In2Sb4Se4Te5, germanium-on-antimony substitution (Ge_Sb) (site 2 of 4) in a sheet, sublattice concentration 1/8 by r2SCAN (remark: doubtful: the cells may differ in a second way, such as a distortion that only some of them made, so their differences needn't come from the stated change) => a 4.216 Å, lattice constant b 11.15 Å, geometric thickness (center to center of the outermost atoms) 7.313 Å, mean dopant-site bond length (CN = 6) 2.876 Å, relative change in area per atom 0.783 %
TiPtCu4 in F-43m, Pd substituting for Pt, 25% Pd by r2SCAN => a 6.724 Å, mean dopant-site bond length (CN = 16) 2.821 Å, change in average atomic volume 0.144 %
orthorhombic silicon diarsenide by HSE06+D3 => a 10.30 Å, lattice constant b 15.13 Å, unit cell dimension c 3.633 Å, theoretical density 4.175 g cm⁻³, mean distance to the closest neighbouring atom 2.374 Å, average layer spacing d_avg 7.564 Å; vs observed: a = 10.37, b = 14.53, c = 3.64 Å (on the paper's own axes), density 4.3 g/cm³
hexagonal Zr2N2Se in P63/mmc, #194, phosphorus-on-nitrogen substitution (P_N), sublattice concentration 1/16 by r2SCAN => a 3.701 Å, unit cell dimension c 13.28 Å, mean dopant-site bond length (CN = 4) 2.411 Å, change in average atomic volume 2.856 %
hexagonal Ta4InC3 in P63/mmc, #194, germanium-on-carbon substitution (Ge_C) (site 1 of 2), dopant: Ge, 16.7% by r2SCAN => a 3.166 Å, unit cell dimension c 26.14 Å, mean dopant-site bond length (CN = 6) 2.782 Å, change in average atomic volume 6.129 %
η-carbide-type Ti4Ni2O, platinum-on-nickel substitution (Pt_Ni), sublattice concentration 1/8 by r2SCAN => a 11.32 Å, mean dopant-site bond length (CN = 12) 2.746 Å, change in average atomic volume 1.084 %
tetragonal V2CoGa in P4/mmm, #123, aluminum-on-cobalt substitution (Al_Co), sublattice concentration 1/8 by r2SCAN => a 3.632 Å, unit cell dimension c 3.903 Å, mean dopant-site bond length (CN = 12) 2.672 Å, change in average atomic volume 3.636 %
hexagonal Mg3Y3Ir2Au in P-62m, #189 by r2SCAN => a 7.361 Å, unit cell dimension c 4.042 Å, theoretical density 8.065 g cm⁻³, mean distance to the closest neighbouring atom 2.839 Å, minimum interatomic distance 2.741 Å
Ga9NAs8 in P31m by r2SCAN => a 6.781 Å, unit cell dimension c 9.588 Å
tetragonal Au2Cu in I4/mmm, #139, gallium-on-gold substitution (Ga_Au), sublattice concentration 1/18 by r2SCAN => a 2.917 Å, unit cell dimension c 10.90 Å, mean dopant-site bond length (CN = 12) 2.797 Å, change in average atomic volume -0.575 %
TlSe-type In0.5Ga0.5Te, sulfur-on-tellurium substitution (S_Te), dopant: S, 25% by r2SCAN => a 8.451 Å, unit cell dimension c 6.584 Å, mean dopant-site bond length (CN = 2) 2.292 Å, change in average atomic volume -4.971 %
orthorhombic ordered Ga0.75Al0.25Sb in C2221, #20 by r2SCAN => a 12.29 Å, lattice constant b 12.29 Å, unit cell dimension c 6.144 Å
monoclinic Cu2InS3 in Cm, #8 by r2SCAN => a 6.604 Å, lattice constant b 11.55 Å, unit cell dimension c 3.825 Å, theoretical density 4.721 g cm⁻³, mean distance to the closest neighbouring atom 2.312 Å, mean separation ⟨d⟩ between indium and its 4 closest neighbors 2.483 Å
monoclinic RaCuB2O5 in C2, #5 by r2SCAN => a 6.532 Å, lattice constant b 9.222 Å, unit cell dimension c 4.186 Å
rhombohedral HfAuN in R-3m, #166 by r2SCAN => a 3.542 Å, unit cell dimension c 27.04 Å, theoretical density 13.21 g cm⁻³, mean distance to the closest neighbouring atom 2.356 Å, minimum interatomic distance 2.091 Å
tetragonal TaCo3 in I4/mmm, #139 by PBEsol => a 3.599 Å, unit cell dimension c 14.34 Å, theoretical density 12.79 g cm⁻³, mean distance to the closest neighbouring atom 2.534 Å, minimum interatomic distance 2.530 Å; vs observed: TaCo3 (α, Cu3Au type, Pm-3m): density 12.25 g/cm³ (X-ray density, metastable phase, X-ray diffraction)
tetragonal Ba3Nb2O7 in I4/mmm, #139, tantalum-on-niobium substitution (Ta_Nb), sublattice concentration 1/4 by r2SCAN => a 4.094 Å, unit cell dimension c 21.64 Å, mean dopant-site bond length (CN = 6) 2.026 Å, change in average atomic volume -0.009 %
cubic Ti3Sn in Pm-3m, #221, hafnium-on-tin substitution (Hf_Sn), sublattice concentration 1/8 by r2SCAN => a 4.158 Å, mean dopant-site bond length (CN = 12) 2.911 Å, change in average atomic volume 0.265 %
monoclinic Ag3Al in C2/c, #15 by r2SCAN => a 9.975 Å, lattice constant b 5.670 Å, unit cell dimension c 5.086 Å, theoretical density 8.710 g cm⁻³, mean distance to the closest neighbouring atom 2.760 Å, lattice angle β of the conventional cell 111.6 deg; vs observed: Ag3Al (Mn type (cP20), P4332): density 8.7 g/cm³
monoclinic Ga2Si2O7 in C2/m, #12, zinc-on-gallium substitution (Zn_Ga), sublattice concentration 1/8 by r2SCAN => a 6.396 Å, lattice constant b 8.039 Å, unit cell dimension c 4.663 Å, mean dopant-site bond length (CN = 6) 2.247 Å, change in average atomic volume 0.909 %
hexagonal TiNiC in P-62m, #189 by r2SCAN => a 5.637 Å, unit cell dimension c 3.160 Å
Mo5B2P in I4/mcm by r2SCAN => a 5.969 Å, unit cell dimension c 11.10 Å; vs observed: a = 5.973, c = 11.076 Å (tetragonal Cr5B3 type, 300 K, powder XRD)
monoclinic cadmium germanium phosphide in Cm, #8 by PBEsol => a 6.943 Å, lattice constant b 4.013 Å, unit cell dimension c 6.930 Å, theoretical density 4.506 g cm⁻³, mean distance to the closest neighbouring atom 2.365 Å, mean separation ⟨d⟩ between phosphorus and its 4 closest neighbors 2.455 Å; vs observed: CdGeP2 (chalcopyrite, I-42d): density 4.618 g/cm³ (X-ray)
HfCo4As2 in P42/mnm, Si substituting for As, 1 in 8 by r2SCAN => a 6.995 Å, unit cell dimension c 3.757 Å, mean dopant-site bond length (CN = 6) 2.314 Å, change in average atomic volume -0.850 %